{"compound": "orthorhombic ordered Ge0.875Sn0.125", "space_group": "Pmn21", "method": "PBE0", "remark": "doubtful", "calculated largest energy gap near the Fermi level [eV]": 0.306, "calculated highest occupied to lowest unoccupied eigenvalue gap [eV]": 0.306, "experimental value": "Ge0.875Sn0.125 (alloy, Fd-3m): band gap = 0.46 eV (film, 295 K, photoluminescence peak)"}
{"compound": "rhombohedral Al2 Ga1 In1 O6", "space_group": "R3", "system": "Sn atom occupying a Ga lattice site (Sn_{Ga}), 1/4 substitution", "method": "PBE", "calculated largest energy gap near the Fermi level [eV]": 2.583, "calculated highest occupied to lowest unoccupied eigenvalue gap [eV]": 0.000}
{"compound": "3C-SiC", "space_group": "F-43m", "system": "B substituting for Si, 1 in 27", "method": "TPSS", "calculated largest energy gap near the Fermi level [eV]": 1.254, "calculated highest occupied to lowest unoccupied eigenvalue gap [eV]": 0.000, "experimental value": "undoped SiC (F-43m): band gap = 2.42 eV (2 K)"}
{"compound": "rhombohedral Li1 Na1 Nb2 O6", "space_group": "R3", "system": "Cl atom occupying an O lattice site (Cl_{O}) (site 1 of 2), 1/24 substitution", "method": "RPBE", "calculated largest energy gap near the Fermi level [eV]": 2.927, "calculated highest occupied to lowest unoccupied eigenvalue gap [eV]": 0.506}
{"compound": "vacancy-ordered double perovskite Cs2SnCl6", "space_group": "Fm-3m", "system": "neutral Sn vacancy, 36-atom cell", "method": "PBEsol", "calculated largest energy gap near the Fermi level [eV]": 0.868, "calculated highest occupied to lowest unoccupied eigenvalue gap [eV]": 0.813, "experimental value": "undoped Cs2SnCl6 (Fm-3m): optical gap = 4.39 eV (powder, UV-vis absorption edge)"}
{"compound": "2H-Si", "method": "PBE", "calculated largest energy gap near the Fermi level [eV]": 0.418, "calculated highest occupied to lowest unoccupied eigenvalue gap [eV]": 0.418, "experimental value": "band gap = 1.2 eV (4-layer polytype, optical transmission)"}
{"compound": "ScInAl4N6", "space_group": "Cm", "system": "Cd substituting for Al (site 2 of 2), 1 in 12", "method": "PBE", "calculated largest energy gap near the Fermi level [eV]": 2.299, "calculated highest occupied to lowest unoccupied eigenvalue gap [eV]": 0.111}
{"compound": "tetragonal La1 Na1 O12 Sr2 Ti4", "space_group": "P-42m", "system": "neutral Ti on the Sr site (Ti_{Sr}) (20-fold site), simulation box of 40 atoms", "method": "PBE", "remark": "doubtful: the moment doesn't fit the electron count, so bands are partly filled on this k-mesh", "calculated largest energy gap near the Fermi level [eV]": 2.093, "calculated highest occupied to lowest unoccupied eigenvalue gap [eV]": 0.000}
{"compound": "orthorhombic Nb1 O5 Ta1", "space_group": "Pmm2", "method": "PBE0@PBE", "calculated largest energy gap near the Fermi level [eV]": 4.655, "calculated highest occupied to lowest unoccupied eigenvalue gap [eV]": 4.655}
{"compound": "WMoSe3Te", "space_group": "P3m1", "method": "HSE06", "calculated largest energy gap near the Fermi level [eV]": 1.185, "calculated highest occupied to lowest unoccupied eigenvalue gap [eV]": 1.185}
{"compound": "wolframite InTaO4", "system": "neutral O vacancy (V_{O}) (next to 1 In and 2 Ta), simulation box of 24 atoms", "method": "r2SCAN", "calculated largest energy gap near the Fermi level [eV]": 2.551, "calculated highest occupied to lowest unoccupied eigenvalue gap [eV]": 2.551}
{"compound": "monoclinic ordered Sc0.8Al0.2N", "space_group": "C2/m", "method": "TPSS", "calculated largest energy gap near the Fermi level [eV]": 0.240, "calculated highest occupied to lowest unoccupied eigenvalue gap [eV]": 0.240}
{"compound": "cubic La2 O7 Pt2", "space_group": "Fd-3m", "system": "Sc atom occupying a La lattice site (Sc_{La}), 1/8 substitution", "method": "rev-vdW-DF2", "calculated largest energy gap near the Fermi level [eV]": 0.984, "calculated highest occupied to lowest unoccupied eigenvalue gap [eV]": 0.984}
{"compound": "As2PN5", "space_group": "Cm", "system": "Ge substituting for As (4-fold site), 12.5% Ge", "method": "mBJ", "calculated largest energy gap near the Fermi level [eV]": 2.905, "calculated highest occupied to lowest unoccupied eigenvalue gap [eV]": 0.000}
{"compound": "trigonal Al1 Ga1 In1 N3", "space_group": "P3m1", "system": "neutral Al on the Ga site (Al_{Ga}) (site 2 of 2), simulation box of 36 atoms", "method": "HSE06@PBE", "calculated largest energy gap near the Fermi level [eV]": 1.611, "calculated highest occupied to lowest unoccupied eigenvalue gap [eV]": 1.611}
{"compound": "tetragonal Ba3 Hf1 O9 Sn2", "space_group": "P4/mmm", "method": "r2SCAN", "calculated largest energy gap near the Fermi level [eV]": 2.242, "calculated highest occupied to lowest unoccupied eigenvalue gap [eV]": 2.242}
{"compound": "trigonal Hf1 S1 Se1", "space_group": "P-3m1", "system": "I atom occupying a S lattice site (I_{S}), 1/8 substitution", "method": "r2SCAN+D3(BJ)", "remark": "doubtful: the moment doesn't fit the electron count, so bands are partly filled on this k-mesh", "calculated largest energy gap near the Fermi level [eV]": 0.776, "calculated highest occupied to lowest unoccupied eigenvalue gap [eV]": 0.000}
{"compound": "rhombohedral B6 P1", "space_group": "R-3m", "system": "Se atom occupying a P lattice site (Se_{P}), 1/4 substitution", "method": "PBE0", "remark": "doubtful: a missing or small moment may come from starting with too little spin, or none", "calculated largest energy gap near the Fermi level [eV]": 2.108, "calculated highest occupied to lowest unoccupied eigenvalue gap [eV]": 0.000, "total magnetization of the cell [μ_B]": 0.000, "maximum local spin moment [μ_B]": 0.000, "experimental value": "undoped B6 P1 (rhombohedral, R-3m): band gap = 3.4 eV (298 K, indirect)"}
{"compound": "monoclinic LiYO2", "space_group": "P21/c", "method": "SCAN", "calculated largest energy gap near the Fermi level [eV]": 4.683, "calculated highest occupied to lowest unoccupied eigenvalue gap [eV]": 4.683}
{"compound": "Pd1 S2", "system": "2D sheet", "method": "PBEsol", "calculated largest energy gap near the Fermi level [eV]": 1.287, "calculated highest occupied to lowest unoccupied eigenvalue gap [eV]": 1.287}
{"compound": "orthorhombic La1 O4 Ta1", "space_group": "Cmc21", "system": "neutral O vacancy (V_{O}) (site 2 of 4), simulation box of 24 atoms", "method": "PBE0@PBE", "calculated largest energy gap near the Fermi level [eV]": 3.628, "calculated highest occupied to lowest unoccupied eigenvalue gap [eV]": 2.040}
{"compound": "S1 Se1 W1", "system": "As atom occupying a Se lattice site (As_{Se}) in a sheet, 14.3% As doping", "method": "HSE06", "remark": "doubtful: the k-mesh, or the interpolation on it, may be too coarse", "calculated largest energy gap near the Fermi level [eV]": 1.990, "total magnetization of the cell [μ_B]": 1, "maximum local spin moment [μ_B]": 0.109}
{"compound": "monoclinic Al4 As1 Ga1 P4", "space_group": "Cm", "system": "neutral Al vacancy (V_{Al}) (site 1 of 4), simulation box of 30 atoms", "method": "PBEsol+D3(BJ)", "remark": "doubtful: the moment doesn't fit the electron count, so bands are partly filled on this k-mesh", "calculated largest energy gap near the Fermi level [eV]": 1.172, "calculated highest occupied to lowest unoccupied eigenvalue gap [eV]": 0.000}
{"compound": "monoclinic ordered Ge0.5Si2.5N4", "space_group": "Pm", "system": "O atom occupying a N lattice site (O_{N}) (site 1 of 8), 1/16 substitution", "method": "PBE", "calculated largest energy gap near the Fermi level [eV]": 2.069, "calculated highest occupied to lowest unoccupied eigenvalue gap [eV]": 0.272}